According to M11, AgGa3AsPSe2 (P2) (P2 order) has a theoretical bandgap of 5.59 eV.

According to HSE06, Sc5Pt4Ga (P4/mmm) has a theoretical bandgap of 0.00 eV.

According to HSE06, monoclinic TiSnPtTe$_{6}$ (Cm, no. 8) has a theoretical bandgap of 0.29 eV.

According to PBEsol, Li2PdIn (F-43m) has a theoretical bandgap of 0.00 eV.

According to PBEsol, TlSe-type InTe (+2.4% strain along the [001] axis, no transverse cell relaxation) has a theoretical bandgap of 0.00 eV. As measured, unstrained InTe (I4/mcm) has a band gap of 0.22 eV (polycrystal, optical absorption).

According to HISS+SOC, triclinic Ti$_{2}$Mo$_{8}$AlNi (P$\bar{1}$, no. 2) has a theoretical bandgap of 0.00 eV.

At the HSE06 level, orthorhombic SnO$_{2}$ (Ama2, no. 40) shows a theoretical bandgap of 3.97 eV. Measurements on SnO2 (phase not stated) find a band gap of 3.5 eV (approximate value, undoped n-type).

According to PBEsol+SOC, trigonal Hf$_{2}$Mn$_{4}$Al$_{3}$ (P$\bar{3}$m1, no. 164) (fixed Ti$_{2}$Mn$_{4}$Al$_{3}$ cell) has a theoretical bandgap of 0.00 eV.

According to HSE06, monoclinic Ag$_{8}$InSn$_{2}$ (C2/m, no. 12) has a theoretical bandgap of 0.00 eV.

According to PBEsol, monoclinic Ba$_{3}$Sr$_{2}$CaO$_{6}$ (C2, no. 5) has a theoretical bandgap of 2.39 eV.

At the HSE06 level, scheelite-type HfGeO$_{4}$ (shear strain of +2.25% between the [110] and [001] directions) shows a theoretical bandgap of 6.26 eV.

According to SG4, orthorhombic AgCuCoSn (Pmmm, no. 47) (shear strain of +1.5% between the [010] and [100] directions) has a theoretical bandgap of 0.00 eV.

According to HSE06, LiNbO3-type MgTiO3 (R3c) (+1% biaxial strain in the (0001) plane) has a theoretical bandgap of 5.16 eV. In the lab, unstrained MgTiO3 (geikielite, R-3) shows a band gap of 3.7 eV.

At the HISS level, tetragonal ZrTaNbSb (I4/mmm, no. 139) shows a theoretical bandgap of 0.00 eV.

At the HSE06 level, hexagonal PbS (P6$_{3}$mc, no. 186) (ε$_{biax}$ = +1% in the (0001) plane) shows a theoretical bandgap of 0.73 eV. In the lab, unstrained PbS (Fm-3m) shows a band gap of 0.41 eV (direct).

According to MN15-L, La2NiS4 (Fmmm) has a theoretical bandgap of 0.42 eV.